Calculated properties

Task: estimate the MACE-MPA-0 (machine-learned potential) result for Au.
Answer: volume 18.1 A^3/atom
As measured, it has a volume of 16.88 Å³/atom (293 K, diffraction).

Task: estimate the SevenNet-0 (machine-learned potential) result for InNbTiC (P63mc, No. 186) (remark: without LO-TO splitting).
Answer: maximum zone-center phonon frequency (no LO-TO splitting) 539 cm-1

Q: What does rev-vdW-DF2 give for Ge2SbGaTe5 (P3m1)?
A: The volume is 28.5 A^3/atom.

Q: What does GGA-PBEsol give for LaYSi2O7 (C2, No. 5)?
A: The density is 4.382 g/cm³, the average distance from each atom to its closest neighbor is 1.758 angstrom, the cell parameter a is 7.067 angstrom, the lattice parameter b is 9.135 angstrom, the c-axis lattice parameter is 4.734 angstrom and the conventional unit cell angle β is 100.9 degrees.

Q: What does GGA-PBEsol give for Hg2Li (P6/mmm, No. 191)?
A: The volume is 20.8 A^3/atom.

Q: What does PBE+D3(BJ) give for In2Ga2SSe3 (P3m1)?
A: The enthalpy of formation is -0.52 eV per atom.

Task: estimate the HSE06@PBE result for hexagonal BN (pressure: 3 GPa).
Answer: computed Eg^dir 4.565 eV
As measured, BN (hexagonal (layered), P63/mmc) has a smallest direct gap of 6.42 eV (film, 300 K, photocurrent excitation spectroscopy).

Q: What does PBE+D3 give for Si2CO6 (C2, No. 5) (uniaxial strain ε = -1.2% along [010])?
A: The reciprocal of the direction-averaged inverse hole effective mass is 2.905 m0.

Q: What does GGA-PBEsol give for TiCaO3 (I4/mcm, No. 140) (keeping the SrTiO3 lattice)?
A: The maximum phonon frequency at Γ (simulation cell) is 769.6 cm-1.

Task: estimate the GGA-PBEsol result for Ni2PtMn (Pmm2, No. 25) ((001) biaxial strain, ε = +1%).
Answer: D(E) averaged from about 0.2 eV below to about 0.2 eV above EF 1.063 states/eV per atom, average Fermi velocity 2.415 10⁵ m/s, near-EF spin polarization -18.06 %, highest spin moment of any atom 3.492 μ_B, strain energy 1.990 meV/atom and avg. in-plane stress (+ = tension) 2.846 GPa

Task: estimate the GGA-PBEsol result for Nb2Zr3O10 (C2/m, No. 12) (uniaxial strain ε = -2.4% along [100]).
Answer: volume 10.5 A^3/atom

Task: estimate the GGA-PBEsol result for SnGeSi4 (C222, No. 21).
Answer: enthalpy of formation 0.09 eV per atom